DFT results

[MACE-MPA-0 (machine-learned potential)] As₃In₇NP₃ (R3m): isotropic shear modulus μ (Hill approximation) = 23.70 GPa, aggregate Young's modulus Y (VRH) = 63.29 GPa, C11 = 99.78 GPa, C12 = 49.10 GPa, C13 = 40.56 GPa, C33 = 116.2 GPa
[GGA-PBEsol] γ-cuprous bromide: isotropic shear modulus μ (Hill approximation) = 12.05 GPa, aggregate Young's modulus Y (VRH) = 33.66 GPa, C11 = 63.13 GPa, C12 = 49.87 GPa, C44 = 17.96 GPa [experimental value: C11 43.5 GPa, C12 34.9 GPa, C44 14.7 GPa]
[HSE] Ba₂ClKO₆ (R-3m): reflectivity at 589 nm = 9.004 %, refractive index n (λ = 589 nm) = 1.857, absorption index k at 589 nm = 0.000, refractive index n (λ = 193 nm) = 2.139, absorption index k at 193 nm = 0.167
[GGA-PBEsol] Pb2GaNbO6 (Fm-3m): electron band mass = 0.26 m0
[MACE-MPA-0 (machine-learned potential)] thallium palladium oxide (Tl₂PdO₂) (Immm): V/N = 18.0 Å³/atom
[r²SCAN] intermetallic Y₂Pt₃PdSn₂ (P3m1): C33 = 186.3 GPa, C44 = 50.71 GPa, Hill-averaged Poisson ratio = 0.323, longitudinal wave speed c_L in a polycrystal = 4.250 km s⁻¹, polycrystalline shear wave velocity = 2.173 km s⁻¹, θ_D from elastic constants = 266.3 K
[HSE] C₂N₂NbTi₃ (R3m), uniaxial strain ε = -4.5% along [11-20]: V/N = 9.7 Å³/atom
[GGA-PBEsol] lithium ytterbium yttrium fluoride (Li₂YbYF₈) (I-4) (remark: 4f levels left out): calculated smallest direct gap = 7.970 eV
[PET-OMat-S (machine-learned potential)] cadmium vanadium selenide (CdV₂Se₄) (C2/m) (remark: without LO-TO splitting): top zone-centre optical mode = 330 1/cm
[HSE] tungsten iron silicide (WFe₃Si₂) (P4/mmm): density of states within about 0.2 eV of the Fermi energy = 0.232 states/eV per atom
[PBEsol+DMFT] LiAg2MoO3F3 (R3): long-time d-shell moment in the paramagnet (maximum over sites) = 0.047 μ_B, maximum instantaneous local moment of a d shell = 1.541 μ_B
[PET-MAD-S 1.6 (machine-learned potential)] AsCa₂I (P3m1), strained +1.12% in shear between [0001] and [1-100]: ΔE vs. the undeformed cell = -0.105 meV per atom, τ = -0.059 GPa
[r²SCAN+rVV10] STe₃Zr₂ (Pm), lattice fixed to that of Ti₂STe₃: calculated E_gap = 0.00 eV
[GGA-PBEsol] francium rubidium silver antimonide (FrRb₂Ag₃Sb₂) (R-3m): min. optical phonon freq. at Γ (imag. as negative) = 34.58 1/cm
[SOGGA] RbZn2Cl5 (C2): E_f = -1.36 eV/atom
[rev-vdW-DF2] titanium(IV) selenide (R-3m), P = 4 GPa: V/N = 21.5 Å³/atom [experimental value: TiSe2 (P-3m1) at ambient pressure: volume 21.60 Å³/atom (diffraction)]
[r²SCAN] Zn2P2O7 (P21/c): V/N = 10.8 Å³/atom [experimental value: Zn2P2O7 (C2/c): volume 10.96 Å³/atom (diffraction)]
[LDA] barium cobalt rhodium phosphide (BaCoRhP₂) (I-4m2): density of states within about 0.2 eV of the Fermi energy = 0.770 states/eV per atom
[GGA-PBEsol] intermetallic MgLa₂Zn₃ (P4/mmm), strained +1.5% in shear between [110] and [001]: density of states within about 0.2 eV of the Fermi energy = 0.794 states/eV per atom, ΔE vs. the undeformed cell = 0.499 meV per atom, τ = 0.473 GPa
[r²SCAN] intermetallic CdGa₂ (I4/mmm): E_f = 0.13 eV/atom
[GGA-PBEsol] cubic perovskite lanthanum manganese oxide: E_f = -2.70 eV/atom [experimental value: LaMnO3 (Pnma): formation enthalpy -1425 kJ/mol (298.15 K, experimental standard enthalpy)]
[OFR2] C₂GeSi₂Sn (I-4m2): density of states within about 0.2 eV of the Fermi energy = 0.103 states/eV per atom
[PET-MAD-S 1.6 (machine-learned potential)] rubidium zinc mercury fluoride (Rb₂ZnHgF₆) (Fm-3m): V/N = 16.0 Å³/atom
[GGA-PBEsol] indium gallium zinc oxide (R3m), (11-20) in-plane biaxial strain of +3% (remark: doubtful): directional harmonic mean hole mass ⟨1/m_h*⟩⁻¹ = 0.927 m0
[PET-OMat-S (machine-learned potential)] spinel tricobalt tetraselenide: B_0 = 101 GPa
[GGA-PBEsol] BaCaClP (R3m): directional harmonic mean hole mass ⟨1/m_h*⟩⁻¹ = 0.839 m0, isotropic shear modulus μ (Hill approximation) = 16.56 GPa, aggregate Young's modulus Y (VRH) = 42.65 GPa, C11 = 60.27 GPa, C12 = 24.58 GPa
[GGA-PBEsol] Cs4Cu2PBi (Amm2): min. optical phonon freq. at Γ (imag. as negative) = 34.54 1/cm, strong-absorption onset (α = 10 μm⁻¹) = 1.569 eV, reflectivity at 589 nm = 35.56 %, refractive index n (λ = 589 nm) = 3.573, absorption index k at 589 nm = 1.126, refractive index n (λ = 193 nm) = 1.032
[GGA-PBEsol] intermetallic RhNi₇ (Fm-3m), (001) in-plane biaxial strain of -2.4%, no out-of-plane cell relaxation: ΔE vs. the undeformed cell = 21.97 meV per atom, mean in-plane stress σ_∥ (positive = tensile) = -13.73 GPa
[rev-vdW-DF2] SSe₃Te₂Zr₃ (P3m1), (0001) in-plane biaxial strain of -1.2%: V/N = 26.1 Å³/atom
[r²SCAN] HfZrO4 (Cmmm): calculated E_gap = 4.14 eV
[r²SCAN+D3(BJ)] C28H14O6 (P21/c): calculated smallest direct gap = 0.622 eV
[GGA-PBEsol] GeSe₂SiY₄ (Cmmm): calculated E_gap = 0.00 eV